DFT results

Calculations on CdI2-type hafnium diselenide with r2SCAN+rVV10 yield a volume per atom of 25 Å³/atom.

With PBE, we obtain for CuNi6Al (space group P4/mmm) a density of 8.170 g/cm^3, an avg. NN distance rNN of 2.512 Å, a lattice parameter along the a axis of 5.028 Å, a c lattice constant of 3.559 Å and a mean distance d_avg of the 12 nearest atoms from the Cu site of 2.513 Å.

Calculations on Cd2TiSiO6 (space group Fm-3m) with r2SCAN yield a CBM effective mass of 0.25 m_e.

Calculations on ordered Zr0.25Ti0.75N (space group Pm-3m) (+2% uniaxial deformation along [001], cell otherwise fixed) with r2SCAN yield a density of states within about 0.2 eV of the Fermi energy of 0.419 states/eV per atom.

Calculations on strontium selenogallate (space group Cccm) (-1.2% isotropic strain within the (010) plane) with HSE06@PBE yield a calculated band gap of 2.7 eV.

With PBEsol, we obtain for a sheet of HfNbSeSTe2 (+2.4% uniaxial strain in its plane, at right angles to a shortest lattice vector) an energy difference ΔE with respect to the unstrained lattice of 3.732 meV atom⁻¹ and an in-plane uniaxial stress (+ tensile, − compressive) of 1.277 N/m.

Calculations on Mg7S6Se (space group Imm2) with LAK yield a hole effective mass (harmonic mean over directions) of 0.913 m_e.

With PBEsol, we obtain for molybdenum mononitride (space group P63mc) a ΔHf of -0.3 eV atom⁻¹. As measured, MoN (phase not stated) has a formation enthalpy of -17 kcal/mol.

Calculations on TaNbS5 (space group Pmm2) with PBEsol yield a ΔHf of -0.7 eV atom⁻¹.

With PBE+SOC, we obtain for TiTa2V5C4 (space group P3m1) a density of states within about 0.4 eV of the Fermi energy of 0.632 states/eV per atom.

Calculations on ordered W0.5Mo0.5S0.5Se1.5 (space group Pmn21) (+0.5% isotropic strain within the (010) plane) with PBE+D3(BJ) yield a first-shell W bond distance (max.) of 2.533 Å and a relative change in the (010) interplanar spacing of -0.191 %.

Calculations on Pt3PdFe3 (space group R3) (same cell size and shape as Co3PdFe3) with LDA yield a density of states within about 0.2 eV of the Fermi energy of 1.564 states/eV per atom, a DOS spin polarization near EF of 17.31 % and a maximum site-projected spin moment of 1.767 μB.

Calculations on Ta2VC3 (space group Immm) (+2.4% isotropic strain within the (001) plane) with PBE yield a volume per atom of 11 Å³/atom.

Calculations on ordered Si2.5Sn0.5C2 (space group R3m) with rev-vdW-DF2 yield a lattice parameter along the a axis of 3.082 Å, a c lattice constant of 48.79 Å, a density of 3.813 g/cm^3, an avg. NN distance rNN of 1.918 Å, a minimum distance from Sn to its nearest neighbors of 2.270 Å and a first-shell Sn bond distance (max.) of 2.270 Å.

Calculations on LaH2F (space group P6/mmm) (uniaxial strain ε = -3% along [11-20]) with PW91 yield a volume per atom of 17 Å³/atom.

Calculations on PtNi6CuAl8 (space group Pmmm) with LDA yield a volume per atom of 12 Å³/atom.

With PBEsol, we obtain for vacancy-ordered double perovskite cesium tellurium chloride (uniaxial strain ε = -1% along [110]) (remark: without LO-TO splitting) a highest optical phonon frequency at Γ of 278 cm⁻¹. When unstrained Cs2TeCl6 (Fm-3m) is measured, the highest zone-centre phonon is 289 cm⁻¹ (single crystal, Raman).

With LDA, we obtain for NbMo (space group Pm-3m) a volume per atom of 16 Å³/atom.

With PET-MAD-S 1.6 (machine-learned potential), we obtain for ordered Hg0.5Zn0.5 (space group P4/mmm) (remark: without LO-TO splitting) a highest optical phonon frequency at Γ of 103 cm⁻¹.

With PET-MAD-S 1.6 (machine-learned potential), we obtain for barium magnesium fluoride (space group P4/mmm) a volume per atom of 14 Å³/atom. As measured, BaMgF4 (Cmc21) has a volume of 14.47 Å³/atom (150 K, diffraction).

Calculations on HfSi3O8 (space group C2) (uniaxial strain ε = -0.8% along [001]) with PET-OMAD-S (machine-learned potential) yield a volume per atom of 18 Å³/atom.

Calculations on D022 Ni3Ta with EAM (force field) yield a volume per atom of 12 Å³/atom. In experiments on it, the volume is 12.26 Å³/atom (diffraction).

Calculations on Ta4NbC5 (space group R-3m) with AM05 yield a volume per atom of 11 Å³/atom.

With r2SCAN, we obtain for TiIrPd2Si4 (space group Pm) (+2% equibiaxial strain in (001), other strain components zero) a calculated band gap of 0.0 eV.

With vdW-DF-C09, we obtain for ZrPtS4 (space group P2/m) a CBM effective mass of 0.43 m_e.

Calculations on titanium diselenide (space group P-3m1) (same cell size and shape as SnSe2) with r2SCAN+rVV10 yield a calculated band gap of 0.0 eV. Experiment gives unstrained TiSe2 (1T, normal state (1x1x1), P-3m1) a band gap of 0.08 eV (300 K, ARPES).

Calculations on titanium dioxide (space group Fm-3m) (same cell size and shape as ZrO2) with r2SCAN+rVV10 yield a CBM effective mass of 1.06 m_e. Experimentally, unstrained TiO2 (anatase, I41/amd) has an electron mass of 1 m_e (single crystal).

With PBE, we obtain for Ge5SiN8 (space group Pm) (-1.2% biaxial strain in the (001) plane) a calculated lowest direct band-gap energy E_dir of 2.664 eV.

Calculations on ordered Ga4Sn0.5Ge0.5O8 (space group P-1) (-2% isotropic strain within the (010) plane) with r2SCAN yield a lattice parameter along the a axis of 5.994 Å, a lattice constant b of 6.431 Å, a c lattice constant of 7.884 Å, a density of 5.777 g/cm^3, an avg. NN distance rNN of 1.858 Å and a minimum distance from Sn to its nearest neighbors of 1.972 Å.

With TPSS, we obtain for RuAl2 (space group I4/mmm) (pressurized to 10 GPa) a calculated band gap of 0.0 eV. Measurements on RuAl2 (Fddd) at ambient pressure find a band gap of 0.3 eV (polycrystal, 95% dense, Arrhenius fit of resistivity above 500 K).

Calculations on KLiSe (space group P4/nmm) (+1.6% uniaxial strain along [100]) with HSE06 yield a calculated lowest direct band-gap energy E_dir of 3.621 eV.

With MACE-MPA-0 (machine-learned potential), we obtain for ordered Sn0.5Ge0.5Sb2Te4 (space group C2/m) (-0.8% isotropic strain within the (100) plane) an energy difference ΔE with respect to the unstrained lattice of 0.510 meV atom⁻¹ and a mean biaxial stress (tension positive) of -0.321 GPa.